Computed values

With LDA, we obtain for Li6SbAs in P4/mmm (superlattice, 1/1 stacking) an electron effective mass m* of 0.34 m_0.
With PBEsol, we obtain for VP4 in C2/c (-0.8% (100) biaxial strain) a softest optical mode frequency at q = 0 (negative if unstable) of 152.0 cm⁻¹.
In the lab, TaNi2 (I4/mmm) shows a volume of 13.23 Å³/atom (diffraction). With PET-OMAD-S (machine-learned potential), we obtain for TaNi2 in Immm a volume of 12.8 Å3/atom.
With rVV10, we obtain for Sc2HfN2 in R-3m a volume of 14.4 Å3/atom.